{"compound": "Zr₂Cu", "space_group": "P6₂22, No. 180", "method": "r2SCAN meta-GGA", "volume [Å³ per atom]": 19, "expt.": "Zr2Cu (I4/mmm): volume 19.33 Å³/atom (diffraction)"}
{"compound": "Cd₃O₂Cl₂", "space_group": "P2₁/c, No. 14", "method": "r2SCAN meta-GGA", "volume [Å³ per atom]": 19}
{"compound": "Au₂In₂Bi", "space_group": "P6₃/mmc, No. 194", "method": "r2SCAN meta-GGA", "volume [Å³ per atom]": 25}
{"compound": "RuBr2Cl2", "space_group": "Cmmm", "method": "r²SCAN+rVV10", "volume [Å³ per atom]": 25}
{"compound": "ThMnCoGe2", "space_group": "I4/mmm", "method": "r2SCAN meta-GGA", "volume [Å³ per atom]": 18}
{"compound": "Rb₂MgSiS₄", "space_group": "Fddd, No. 70", "method": "r²SCAN+rVV10", "volume [Å³ per atom]": 28}
{"compound": "MnFeO₃(OH)", "space_group": "C2/m, No. 12", "method": "r²SCAN+rVV10", "volume [Å³ per atom]": 8}
{"compound": "Cs₂NaGaBi₂", "space_group": "Ibam, No. 72", "method": "GGA-PBE", "volume [Å³ per atom]": 41}
{"compound": "LaFeC2", "space_group": "Amm2", "method": "r2SCAN meta-GGA", "volume [Å³ per atom]": 14}
{"compound": "KBO2", "space_group": "I-42d", "method": "r2SCAN meta-GGA", "volume [Å³ per atom]": 10, "expt.": "KBO2 (R-3c): volume 14.37 Å³/atom (diffraction)"}
{"compound": "RhRu(PO₄)₂", "space_group": "C2/m, No. 12", "method": "r2SCAN meta-GGA", "volume [Å³ per atom]": 11}
{"compound": "ordered K₁.₅Na₀.₅BeF₄", "space_group": "P-3m1, No. 164", "method": "GGA-PBE", "volume [Å³ per atom]": 15}
{"compound": "AgO", "space_group": "P63/mmc", "method": "GGA-PBE", "volume [Å³ per atom]": 14, "expt.": "AgO (C2/c): volume 13.33 Å³/atom (diffraction)"}
{"compound": "ScCu₄B", "space_group": "R3m, No. 160", "method": "r2SCAN meta-GGA", "volume [Å³ per atom]": 12}
{"compound": "BeSbF₅", "space_group": "P4/n, No. 85", "method": "r²SCAN+rVV10", "volume [Å³ per atom]": 14}
{"compound": "K₆MgSi₈", "space_group": "R-3, No. 148", "method": "r2SCAN meta-GGA", "volume [Å³ per atom]": 32}
{"compound": "Yb₂U₃O₂N₃", "space_group": "I4/mmm, No. 139", "method": "r2SCAN meta-GGA", "volume [Å³ per atom]": 14}
{"compound": "Mg2P2O7·3H2O", "space_group": "P1", "method": "r2SCAN meta-GGA", "volume [Å³ per atom]": 8}
{"compound": "TlSbO₃", "space_group": "Fd-3m, No. 227", "method": "r2SCAN meta-GGA", "volume [Å³ per atom]": 15, "expt.": "TlSbO3 (P6322): volume 17.40 Å³/atom (diffraction)"}
{"compound": "Li₂CaH₄", "space_group": "Cm, No. 8", "method": "r2SCAN meta-GGA", "volume [Å³ per atom]": 11}
{"compound": "LiMgNiTeO₆", "space_group": "P1, No. 1", "method": "r²SCAN+U", "volume [Å³ per atom]": 10}
{"compound": "Tl₂CoI₄", "space_group": "P2₁, No. 4", "method": "r²SCAN+U+rVV10", "volume [Å³ per atom]": 39}
{"compound": "MnBr₂ (manganese(II) bromide)", "space_group": "P-31m, No. 162", "method": "r²SCAN+rVV10", "volume [Å³ per atom]": 25}
{"compound": "shandite (Ni₃Pb₂S₂)", "method": "r²SCAN+rVV10", "volume [Å³ per atom]": 17, "expt.": "volume 17.51 Å³/atom (diffraction)"}